Calculated properties

formula & space group & theory & volume per atom [Å^3/atom] & lab value \\
\hline
V2NbWTe8 & Pmm2 & rVV10 & 26.9 & - \\
W2ReS6 & Cm, No. 8 & rev-vdW-DF2 & 17.7 & - \\
ZrGeSSe3 & Cmc21 & HSE06+D3 & 24.4 & - \\
ScGe2 (scandium digermanide) & P21/m, No. 11 & r²SCAN & 18.4 & - \\
Ti3AuAl2 & Cmmm, No. 65 & r²SCAN & 16.1 & - \\
Y2Pt2Sn & P4/mbm, No. 127 & PET-OMAD-S (machine-learned potential) & 21.3 & - \\
VMoTaO6 & P-421m, No. 113 & GGA-PBEsol & 10.7 & - \\
Ra2IBr7 & P1, No. 1 & GGA-PBEsol & 35.0 & - \\
TaNi2Zn & P4/mmm, No. 123 & HSE & 12.9 & - \\
FeCo4Ni8 & C2/m, No. 12 & GGA-PBEsol & 10.5 & - \\
Hf3SiC & Cmcm, No. 63 & SevenNet-l3i5 (machine-learned potential) & 16.6 & - \\
K2AgAuZrTe4 & C222, No. 21 & GGA-PBEsol & 31.8 & - \\
PbAl2O4 (lead aluminate) & Ama2, No. 40 & SevenNet-l3i5 (machine-learned potential) & 14.7 & volume 14.14 Å³/atom (diffraction) \\
Pd4Pt5 & I4/mmm, No. 139 & HISS & 14.9 & - \\
Cu4HfZrSe6 & Pm, No. 6 & rev-vdW-DF2 & 21.4 & - \\
Hg3STe2 & Cmc21 & PET-OMAD-S (machine-learned potential) & 31.2 & - \\
Mg5In2Ga & I4/mmm & r²SCAN & 21.4 & - \\
TaMoSiC3 & Cm, No. 8 & GGA-PBEsol & 12.2 & - \\
ScTa3Ru4 & P4/mmm, No. 123 & PET-OMat-S (machine-learned potential) & 16.0 & - \\
HgSe (mercuric selenide) & Cmc21, No. 36 & MACE-MPA-0 (machine-learned potential) & 31.1 & HgSe (F-43m): volume 28.07 Å³/atom (diffraction) \\
CaO & P63/mmc & GGA-PBEsol & 16.1 & CaO (Fm-3m): volume 13.91 Å³/atom (diffraction) \\
Pt7Zn2 & P-31m & PET-OMAD-S (machine-learned potential) & 14.6 & - \\
Mg2Pb2SnS5 & R-3m, No. 166 & MACE-MPA-0 (machine-learned potential) & 22.8 & - \\
Cd8SeTe7 & Pmm2, No. 25 & Stillinger-Weber (force field) & 33.1 & - \\